{"formula": "Sn₂CGe(11-20) surface", "sg": "No. 160", "case": "film thickness 4.0 Å", "xc": "PBE", "electron affinity [eV]": 4.00}
{"formula": "Ge₂Ti₂Te₅", "sg": "No. 164", "case": "Al_Ge, with 12.5% aluminum", "xc": "rev-vdW-DF2", "density of states within about 0.4 eV of the Fermi level [states/eV per atom]": 0.690}
{"formula": "2H-molybdenum disulfide", "sg": "No. 194", "case": "W_Mo, 1-in-8 doping, with +1.5% equibiaxial strain parallel to (0001)", "xc": "PBE+D3(BJ)", "computed widest gap near the Fermi level [eV]": 0.722, "computed gap between filled and empty levels [eV]": 0.722}
{"formula": "cubic aluminum arsenide(1 1 0) surface", "case": "film thickness 14.2 Å", "measured": "bulk AlAs (zinc blende, F-43m): band gap 2.1 eV (photoresponse of surface barrier contact)", "xc": "HSE06@PBE", "computed band gap [eV]": 1.52}
{"formula": "Nb", "sg": "Im-3m", "case": "(111) surface, 6.7 Å film", "measured": "Nb (Im-3m): mean surface energy 2.1 J/m² (high temperature, near melting point)", "xc": "PET-OMAD-S (machine-learned potential)", "surface energy [J/m²]": 2.47}
{"formula": "CoPtNiAl₃(1 1 0) surface", "sg": "No. 12", "case": "film thickness 9.7 Å", "xc": "PBE", "mean distance to the nearest neighbour [Å]": 2.443, "distance between the film's outermost nuclei [Å]": 8.478, "shortest distance between two atoms [Å]": 2.338}
{"formula": "YCo₂Ge₂(1 0 0) surface", "sg": "No. 139", "case": "film thickness 7.8 Å", "xc": "MACE-MPA-0 (machine-learned potential)", "surface energy [J/m²]": 1.68}
{"formula": "ScInGaAl₂N₅", "sg": "No. 8", "xc": "PET-OMat-S (machine-learned potential)", "bulk modulus [GPa]": 154}
{"formula": "rock-salt HfN", "sg": "Fm-3m", "case": "(001) surface, 4.5 Å film", "xc": "r2SCAN", "density of states within about 0.2 eV of the Fermi level [states/eV per atom]": 0.431}
{"formula": "PtPb₄", "sg": "No. 125", "xc": "PBEsol", "density of states within about 0.2 eV of the Fermi level [states/eV per atom]": 0.502}
{"formula": "W₂GeSi₃", "sg": "No. 38", "xc": "PET-OMAD-S (machine-learned potential)", "shear modulus (Hill average) [GPa]": 161.4, "Young's modulus (Hill average) [GPa]": 384.8}
{"formula": "TiTaSi₄", "sg": "No. 38", "xc": "LDA", "density of states within about 0.4 eV of the Fermi level [states/eV per atom]": 0.428}
{"formula": "Cd₅S₄Te", "sg": "No. 160", "xc": "MACE-MPA-0 (machine-learned potential)", "elastic constant C44 [GPa]": 11.97}
{"formula": "Ru₂GeSi(0 0 1) surface", "sg": "No. 4", "case": "film thickness 14.3 Å", "xc": "LDA", "remark": "doubtful: it includes the strain energy of another functional's geometry", "surface energy [J/m²]": 2.60}
{"formula": "HfTiO4", "sg": "Pc", "case": "(010) surface, 14.8 Å film", "xc": "LDA", "ionization potential [eV]": 7.52}
{"formula": "KNi2Se2", "sg": "I4/mmm", "measured": "volume 20.49 Å³/atom (diffraction)", "xc": "PBEsol", "volume [Å³ per atom]": 19.2}
{"formula": "Ga₂AlP₂As", "sg": "No. 8", "xc": "PBEsol", "volume [Å³ per atom]": 21.0}
{"formula": "Cu3Au-type PtNi₃", "case": "neutral Bᵢ, 32-atom cell, Ni-rich growth conditions", "xc": "PBE", "formation energy [eV]": -0.14}
{"formula": "HfReS₂Se₂", "sg": "No. 187", "xc": "PBE+D3(BJ)", "density of states within about 0.4 eV of the Fermi level [states/eV per atom]": 0.419}
{"formula": "TiHf₂NbC₄(0 1 0) surface", "sg": "No. 12", "case": "film thickness 6.4 Å", "xc": "PET-MAD-S 1.6 (machine-learned potential)", "surface energy [J/m²]": 3.64}
{"formula": "GaAl₅P₆", "sg": "No. 6", "case": "neutral Alᵢ, cell size N_atoms = 24", "xc": "PBEsol", "computed widest gap near the Fermi level [eV]": 0.533, "computed gap between filled and empty levels [eV]": 0.000}
{"formula": "LiFeP", "sg": "No. 129", "case": "Sb_P, with 25% antimony", "xc": "r2SCAN", "density of states within about 0.4 eV of the Fermi level [states/eV per atom]": 0.492}
{"formula": "Pd₂GeSi(0 1 0) surface", "sg": "No. 26", "case": "film thickness 6.3 Å", "xc": "r2SCAN", "remark": "doubtful", "density of states within about 0.2 eV of the Fermi level [states/eV per atom]": 0.427}
{"formula": "Sb₂S₃ (antimony trisulfide)", "sg": "No. 12", "case": "nanosheet, 3 ML", "xc": "PBEsol+D3(BJ)", "ionization potential [eV]": 5.80}
{"formula": "Ga₅N₂P₂As", "sg": "No. 160", "case": "neutral Vac_P (site 2 of 2), 40-atom supercell, elemental reference states", "xc": "PET-OMAD-S (machine-learned potential)", "formation energy [eV]": 2.19}
{"formula": "alpha-ZrSi", "sg": "Pnma", "xc": "PBE", "density of states within about 0.4 eV of the Fermi level [states/eV per atom]": 0.320}
{"formula": "CuAlCr₄S₈", "sg": "No. 119", "case": "Ni_Cr, 1/8 substitution", "xc": "PBE", "computed gap between filled and empty levels [eV]": 0.000}
{"formula": "Ti₂Cu(0 0 1) surface", "sg": "No. 139", "case": "film thickness 5.3 Å", "xc": "r2SCAN", "density of states within about 0.2 eV of the Fermi level [states/eV per atom]": 2.572}
{"formula": "PbGe(11-20) surface", "sg": "No. 156", "case": "film thickness 7.8 Å", "xc": "PBEsol", "work function [eV]": 4.09}
{"formula": "Zr₄CN₃", "sg": "No. 221", "xc": "PBEsol", "density of states within about 0.4 eV of the Fermi level [states/eV per atom]": 0.285}
{"formula": "Heusler MnNi₂Sn(1 1 0) surface", "case": "film thickness 4.2 Å", "xc": "r2SCAN", "density of states within about 0.2 eV of the Fermi level [states/eV per atom]": 0.696, "spin polarisation near the Fermi level [%]": 0.19, "largest spin moment on one atom [μB]": 3.892}
{"formula": "theta-Al2O3", "sg": "C2/m", "case": "(100) surface, 5.7 Å film", "measured": "Al2O3 (phase not stated): electron affinity 1 eV", "xc": "HSE06@PBE", "electron affinity [eV]": 2.08}